Calculated properties

Q: What does r²SCAN+U give for monoclinic FeCoAgBa<sub>3</sub>O<sub>8</sub> [Cm, #8]?
A: The computed E<sub>gap</sub> is 0.59 eV.

Q: What does r²SCAN give for KNa(BF4)2 [R32]?
A: The ε<sub>∞</sub> (r2SCAN) is 1.71.

Task: estimate the PBE+U linear response result for monoclinic Fe<sub>2</sub>O<sub>5</sub>P [C2/c, #15] (transition: Néel).
Answer: θ<sub>CW</sub> (linear response) -128 K, width of the magnon spectrum calculated by linear response 73 meV and magnon velocity from linear response 15.3 km s⁻¹

Q: What does GGA-PBEsol give for monoclinic AgI<sub>2</sub>AsF<sub>6</sub> [P2/m, #10]?
A: The crystallographic density D<sub>x</sub> is 4.32 g/cm3 and the DOS(E<sub>F</sub>) is 0.21 per eV per atom.

Q: What does GGA-PBE give for tetragonal yttrium oxytungstate [I-42m, #121]?
A: The mean atomic volume is 14.6 Å^3/atom.
As measured, Y2WO6 (P212121) has a volume of 12.98 Å³/atom (diffraction).

Q: What does r²SCAN+rVV10 give for orthorhombic chlorine cyanide [Pmmn, #59]?
A: The net spin moment is 0.00 μB per atom.

Q: What does GGA-PBE give for orthorhombic calcium chloride fluoride [Pnma, #62]?
A: The mean atomic volume is 25.6 Å^3/atom.
As measured, CaClF (P4/nmm) has a volume of 17.23 Å³/atom (diffraction).

Task: estimate the HSE result for BeF2 [Immm].
Answer: computed lowest direct bandgap 9.87 eV

Task: estimate the an optimally tuned hybrid (PBE-based) result for chalcopyrite AlGaAs<sub>2</sub> [I-42d, #122].
Answer: short-range HFX fraction α<sub>SR</sub> (tuned) 28.6 % and spread of the Wannier function used for tuning 3.03 Å²

Q: What does r²SCAN give for rhombohedral manganese(I) chloride [R-3m, #166]?
A: The largest atom-resolved magnetic moment is 4.19 μB, the saturation magnetization is 0.00 T and the energetic preference for ferromagnetism over the lowest-lying alternative ordering is -324 meV per magnetic atom.

Task: estimate the r²SCAN result for cubic AlFeMnV [F-43m, #216].
Answer: crystallographic density D<sub>x</sub> 5.88 g/cm3, energy above the convex hull of competing phases 60 meV atom⁻¹, cohesive energy E<sub>c</sub> 4.29 eV per atom and DOS(E<sub>F</sub>) 0.79 per eV per atom

Task: estimate the optB86b-vdW result for rhombohedral Au<sub>2</sub>IBr [R3, #146].
Answer: ΔE<sub>f</sub> 0.06 eV per atom

Q: What does r²SCAN+U give for monoclinic Mo<sub>4</sub>LiO<sub>8</sub> [P2, #3]?
A: The ΔE<sub>f</sub> is -1.97 eV per atom.

Q: What does r²SCAN give for orthorhombic Co<sub>4</sub>Zr<sub>5</sub>Sc<sub>3</sub>Si<sub>8</sub> [Pmm2, #25] (remark: the magnetic order is undecided)?
A: The net spin moment is 0.09 μB per atom.

Task: estimate the r²SCAN result for trigonal RbAg<sub>3</sub>CdC<sub>6</sub>N<sub>6</sub> [P312, #149].
Answer: crystallographic density D<sub>x</sub> 3.15 g/cm3, energy above the convex hull of competing phases 312 meV atom⁻¹ and cohesive energy E<sub>c</sub> 4.78 eV per atom

Task: estimate the GGA-PBE result for rhombohedral sodium tetrathiotantalate [R3c, #161].
Answer: computed E<sub>gap</sub> 2.30 eV